Simulation summary

GGA-PBE predicts that CoCuNi2 [F-43m, cubic] has a volume of 11.2 Å³ per atom.
PBE+U gives Fe3Ir4NaO12 [Immm, orthorhombic] a net moment of 0.15 μB per atom.
In the lab, unstrained F2Ni (P42/mnm) shows a band gap of 9.0 eV. r2SCAN+rVV10 predicts that rutile F2Ni [P42/mnm, tetragonal] (biaxial ε∥ = +1.6%, (001) plane) has a calculated band gap of 2.94 eV.
In experiments on unstrained Mg (P63/mmc), the band gap is 0 eV (a metal, no gap). GGA-PBE gives hcp Mg (biaxial ε∥ = -3.6%, (11-20) plane) a calculated band gap of 0.00 eV.
rev-vdW-DF2 predicts that Al2NP [P-3m1, trigonal] has a calculated band gap of 0.00 eV.
PBE+D3(BJ) gives MoS2Se2W [Pm, monoclinic] a shortest distance from Mo to its first shell of neighbours of 2.395 Å and a longest distance from Mo to its first shell of neighbours of 2.523 Å.
MACE-MPA-0+D3(BJ) (machine-learned potential) gives Sr2ZrHfO6 [Amm2] an energy of formation of -3.52 eV per atom.
GGA-PBEsol gives AlGa2InS6 [Cm, monoclinic] (-0.75% [010] uniaxial strain) (remark: doubtful) a hole mass (harmonic mean over directions) of 1.539 m_e.
DFT-LDA gives a sheet of MoTe2 a work function of 4.70 eV.
GGA-PBE gives InN2Sc [Pna21, orthorhombic] an energy of formation of -0.78 eV per atom.
r²SCAN predicts that AlInO3 [R32, rhombohedral] (biaxial ε∥ = +0.5%, (0001) plane) has a mean electron mass of 0.29 electron masses.
PET-MAD-S 1.6 (machine-learned potential) predicts that Pb2Ge2Se2TeS [P4/mmm] has a lowest optical phonon at the zone centre (negative if imaginary) of -150.7 cm⁻¹.
GGA-PBEsol predicts that Sc2GaY3N6 [Cm] has a mean distance from the Y site to its 6 nearest neighbours of 2.389 Å.
GW (G0W0@PBE) predicts that Hf3O8Zr [P-4m2, tetragonal] has a calculated band gap of 6.10 eV.
WC predicts that AsMo [P63/mmc, hexagonal] has a density of states within about 0.4 eV of the Fermi level of 0.514 states/eV per atom.
r²SCAN gives MoO6Re [P4/nmm, tetragonal] ((001) in-plane biaxial strain of -4.5%, no out-of-plane cell relaxation) (remark: doubtful) an energy relative to the unstrained cell of 104.6 meV/atom.